First-principles data

compound  space group  case  functional  remark  work function [eV]  observed
ordered NiGe₀.₅Si₀.₅  P2₁, monoclinic  (100) surface plane, thickness t = 4.5 Å  DFT-r2SCAN  -  4.7  -
Cu2SeTe  Pmm2  sheet, 2 layers  PBE+D3(BJ)  doubtful  5.1  -
WCrSi4  C2/m  (100) surface, 7.7 Å film  DFT-r2SCAN  doubtful  4.4  -
strontium aluminum germanide SrAlGe  P6̄m2, hexagonal  (112̄0) surface plane, thickness t = 10.7 Å  r²SCAN+SOC  -  3.7  -
palladium  -  (111) surface plane, thickness t = 13.4 Å  DFT-PBE  -  5.2  work function = 5.67 eV ((111) face, from a review of measurements)
ordered Ta₀.₅Nb₀.₅WS₄  -  two-dimensional crystal  DFT-r2SCAN  -  6.0  -
CrB-type ZrPt  -  (001) surface plane, thickness t = 6.4 Å  DFT-PBEsol  -  4.1  -
dicobalt carbide  Pnnm, orthorhombic  (100) surface plane, thickness t = 10.8 Å  DFT-r2SCAN  doubtful  4.4  -